compound; symmetry; method; calculated E_g [eV]; lab value
Mg2Ir5B2P; P4/mbm; PBE; 0.0; -
tetragonal Ti₂Co; No. 139; PBE; 0.0; Ti2Co (Fd-3m): band gap = 0 eV (a metal, no gap)
tetragonal RbAuI₂; No. 127; HSE06; 4.0; -
orthorhombic CuHgGaSe₃; No. 20; HSE06; 0.7; -
orthorhombic K₂VAsO₅; No. 28; HSE06; 1.9; -
NaInSi₂O₆ clinopyroxene; -; HSE06; 5.6; -
demartinite (K2SiF6); P63mc; HSE06; 9.6; K2SiF6 (Fm-3m): optical gap = 9.6 eV (powder, 7.3 K, exciton peak in synchrotron VUV luminescence excitation spectrum)
triclinic LuBi(BO₃)₂; No. 2; HSE06; 5.6; -